[r2SCAN+rVV10] half-Heusler ThPtSn: shear modulus = 47 GPa, Young's modulus = 125 GPa
[r²SCAN] Sc2VC2 (P-3m1): bulk modulus = 125 GPa
[r2SCAN+U] Mo3O8 (P21/m): theoretical least direct gap = 1.11 eV
[r²SCAN] NaSr4GdYAl(BO3)6 (P1): volume = 11.8 Å³ per atom
[r²SCAN] IrPd6Au2Zn9 (Cmmm): theoretical band gap = 0.00 eV
[r2SCAN+rVV10] CsTa4Si8N16 (P-6m2): formation energy = -1.28 eV per atom
[r2SCAN+rVV10] Cu2PtAl (112) surface (I-4m2): work function = 4.99 eV
[r²SCAN] Au2Ti7N6 (P-3m1), rich: N: surface energy of the lowest termination of the easiest face at the N-rich limit = 0.82 J/m², work function of the lowest termination of the easiest face at the N-rich limit = 4.88 eV
[r2SCAN+U] CoFe7Mo12O48 (P1): formation energy = -1.83 eV per atom
[the study of doping limits (r2SCAN, against HSE06's band edges)] Sr2ZnO3 (C2/c): n-type doping limit below the conduction-band bottom = 0.63 eV, p-type doping limit above the valence-band top = 0.39 eV, lower doping limit = 0.39 eV
[the study of a defect in DD-RSH-CAM (with r2SCAN+rVV10's lattice and size correction)] NaYGaSbO6 (Pc), interstitial H: formation energy of interstitial H⁺ at the valence-band top, from H2 gas, by DD-RSH-CAM = -3.11 eV
[r²SCAN] Ti24Sn12O (P-62m), spin-unpolarized: density = 6.47 g/cm³, cohesive energy = 4.64 eV/atom, states at Fermi level = 0.788 per eV per atom
[r2SCAN+rVV10] Be3SiPS2Cl3 (I212121): bulk modulus = 48 GPa
[r²SCAN] K2CuSc5Ta2W6O32 (P2): volume = 12.4 Å³ per atom
[PBEsol] Ti5Si3 (pentatitanium trisilicide) (P63/mcm): bulk modulus = 150 GPa [lab value: bulk modulus = 140 GPa (single crystal, Hill average of elastic constants measured by resonance)]
[RPBE] Pd6AsS (Pmc21): adsorption energy of H by RPBE = -0.17 eV
[r²SCAN] LiSbO3 (lithium antimonate) (R-3): volume = 10.3 Å³ per atom [lab value: LiSbO3 (Pnna): volume = 10.78 Å³/atom (diffraction)]
[r2SCAN+rVV10] LiLu2CuSe4 (R3m): volume = 22.0 Å³ per atom
[r2SCAN+rVV10] NaBa2La4Ni2Zn16Si2 (I4/mmm): theoretical band gap = 0.00 eV
[r²SCAN] PbCdRu2O7 (Imma): shear modulus = 90 GPa, Young's modulus = 228 GPa
[r2SCAN+rVV10] Pt4Br7F9 (P1): net magnetic moment = 0.00 μB per atom
[revTPSS] HfRu8Si7 (Pm-3m): volume = 12.8 Å³ per atom
[r2SCAN+rVV10] Mg7AlSbTe7 (Pmm2): formation energy = -0.90 eV per atom
[r²SCAN] HgMnTeO6 (P-31c): volume = 12.3 Å³ per atom